First-principles data

| compound | symmetry | system | functional | remark | result | measured |
|---|---|---|---|---|---|---|
| orthorhombic InBiGaAlSb4 | Aem2 | - | DFT (r2SCAN) | - | maximum distance from Ga to its first-shell neighbors 2.704 angstrom | - |
| tetragonal potassium niobium oxide | - | - | DFT (r2SCAN) | - | lowest q = 0 optical phonon frequency ν_opt (minus sign if imaginary) -122.9 1/cm; mean high-frequency relative permittivity 5.077; long-wavelength index of refraction (isotropic average) 2.253; optical birefringence (extraordinary minus ordinary) -0.220 | KNbO3 (Amm2): electronic permittivity = 4.69, refractive index = 2.3; KNbO3 (orthorhombic, Amm2): size of the birefringence = 0.1789 (single crystal, at 532 nm) |
| calcite lutetium orthoborate | - | - | DFT (PBEsol) | - | hole effective mass mh* harmonically averaged over directions 1.264 m0 | - |
| SbNbC2 | - | sheet, +2.4% uniaxial strain in its plane, at right angles to a shortest lattice vector | DFT (PBEsol) | doubtful | EA 5.07 eV | - |
| Li2NiZrO4 | C2/m | - | DFT (r2SCAN) | - | magnetization M 0.25 μB/atom | - |
| HfZrTiN3 | P3m1 | -0.75% biaxial strain in the (0001) plane | DFT (PBE) | - | perpendicular strain ε⊥ along the (0001) normal 0.633 % | - |
| 1T-PtSe2 | P-3m1 | +2% biaxial strain in the (0001) plane, other dimensions held | vdW-DF-cx | - | DOS near EF (about ±0.2 eV) 0.233 states/eV per atom; E_strained − E_unstrained 11.28 meV/atom; average in-plane normal stress (+ tensile, − compressive) 4.151 GPa | - |
| monoclinic Ag5CuSn2 | P2_1/m | - | DFT (PBE) | doubtful: it includes the strain energy of another functional's geometry | formation enthalpy 0.07 eV/atom | - |
| HgZnSn2O6 | R3 | -1.2% biaxial strain in the (0001) plane | DFT (PBE) | - | hole effective mass mh* harmonically averaged over directions 2.282 m0; E_strained − E_unstrained 3.710 meV/atom; average in-plane normal stress (+ tensile, − compressive) -3.647 GPa | - |
| hexagonal Mo3ReS8 | P-6m2 | - | DFT-LDA | - | DOS near EF (about ±0.4 eV) 0.253 states/eV per atom | - |
| cubic ZrSn3C4 | P-43m | +1.5% uniaxial strain along [001], other dimensions held | DFT-LDA | - | electron band mass 0.39 m0 | - |
| TlGaSSe | - | sheet | WC | doubtful | IP 6.69 eV | - |
| copper | - | - | DFT (PBEsol) | - | volume 11.4 Å3/atom | volume = 11.58 Å³/atom (diffraction) |
| orthorhombic In3PAsSb | Imm2 | - | DFT (PBE) | - | maximum distance from As to its first-shell neighbors 2.684 angstrom | - |
| orthorhombic Fe2PtNi5 | Pmmm | - | DFT (PBEsol) | - | formation enthalpy -0.11 eV/atom | - |
| delafossite PdCoO2 | - | -1.5% uniaxial strain along [11-20], other dimensions held | PET-OMat-S (machine-learned potential) | - | E_strained − E_unstrained 2.090 meV/atom; uniaxial tensile stress (negative in compression) -4.241 GPa | - |